DFT results

Crystal	Space group	Method	Remark	E_form [eV per atom]	measured
manganochromite (Cr2MnO4)	-	TPSS	not the ground state; doubtful: it includes the strain energy of another functional's geometry	-1.90	-
Sb2S2BrI	Pmn21	PBE+D3(BJ)	-	-0.58	-
HfZrTi2Si3Ge	Pm	DFT (LDA)	doubtful: it includes the strain energy of another functional's geometry	-0.84	-
Ba2FeNbO6	P4/mmm	DFT-r2SCAN	not the ground state	-2.86	-
CuO	P42/mmc	DFT-PBE	-	-0.57	CuO (C2/c): formation enthalpy -156.1 kJ/mol (298 K)
Sn3Ge5S3Se5	Pm	rev-vdW-DF2	-	-0.37	-
K2PtF6	P-3m1	PET-MAD-S 1.6 (machine-learned potential)	-	-2.41	formation enthalpy -2055 kJ/mol (at 298 K, by solution calorimetry)
SrMg2Bi2	P-3m1	DFT-PBE	-	-0.60	-